CaSbO2Cl [P21/m] (-2% biaxial strain in the (001) plane) was studied in PET-MAD-S 1.6 (machine-learned potential), where its atomic volume equals 18.7 Å3/atom.
Within PBE0, PbSn5Te6 [C2/m, monoclinic] is found to have an atomic volume of 32.6 Å3/atom.
Within PBEsol+D3(BJ), MgZn2Al3 [Cmmm, orthorhombic] is found to have an atomic volume of 15.7 Å3/atom.
Within r²SCAN, Cs3Ag2Cl [P4/mmm, tetragonal] is found to have an atomic volume of 40.6 Å3/atom.
Within PBEsol, BaCaMg [P4/nmm, tetragonal] is found to have an atomic volume of 39.6 Å3/atom.
Within r²SCAN, CsLiAg2Te2 [P-3m1, trigonal] is found to have an atomic volume of 29.7 Å3/atom.
Within PET-OMat-S+D3(BJ) (machine-learned potential), BFCl2 [Cmcm, orthorhombic] (under 3 GPa) is found to have an atomic volume of 18.0 Å3/atom.
HfTi3Zr4N2 [Fmmm, orthorhombic] was studied in r²SCAN, where its atomic volume equals 16.9 Å3/atom.
As2SSe2 [R-3m, rhombohedral] (under biaxial strain of -2.25% in the (0001) plane) was studied in LDA, where its atomic volume equals 20.5 Å3/atom.
tetragonal yttrium disilicide was studied in SCAN+rVV10, where its atomic volume equals 18.9 Å3/atom. In the lab, YSi2 (P6/mmm) shows a volume of 17.71 Å³/atom (diffraction).
TiWSi4 [F222, orthorhombic] was studied in HSE12s, where its atomic volume equals 13.5 Å3/atom.
MgZnCd5Te7 [Cm, monoclinic] (under 3 GPa) was studied in r²SCAN, where its atomic volume equals 31.9 Å3/atom.